Compound  Symmetry  Case  Method  Result  experiment
TaV₂W₂Si₁₀  I4/mmm, no. 139  -  r²SCAN  ΔHf -0.36 eV/atom  -
Ra₂Sn  Pnma, no. 62  -  HSE06  theoretical smallest direct band-gap energy Eg,dir 0.24 eV; mass density 6.49 g/cm^3; ΔE vs. competing phases -47 meV/atom  -
γ-Ca2SiO4  Pnma  gap: HSE06, wavelength: 589, thickness: 500  an independent-particle absorption spectrum (r²SCAN, shifted to HSE06's gap)  theoretical blueshift of the optical absorption onset from the electronic band gap 0.58 eV; index of refraction at 589 nm 1.67; birefringence at 589 nm 0.008  refractive index 1.645 (powder, at 589 nm, middle principal value, petrographic microscope), size of the birefringence 0.012 (γ)
Ir₃Pt  R-3m, no. 166  -  r²SCAN  width of the spectral range with hyperbolic behavior 0.00 eV; C* value in CIELAB colour space 1; L* 90; a* 0.00; b* 1; minimum ħω_p over polarizations 6.21 eV  -
Tl₂TiF₆  P-3m1, no. 164  -  Boltzmann equation in r²SCAN  average frequency-normalised phonon linewidth at 300 K (Boltzmann transport, r2SCAN) 20.40 %  -
Zn₃Mo₂O₉  P2₁/m, no. 11  -  DD-r²SCANH with spin-orbit coupling  difference between the lowest direct and fundamental band gaps (E_dir − Eg) in DD-r2SCANH 0.07 eV  -
SrAlGeF  P4/nmm, no. 129  (001) facet  r²SCAN  surface energy γ 0.95 J m-2  -
MgV₄Se₈  F-43m, no. 216  -  HSE06  theoretical VBM–CBM gap 1.09 eV  -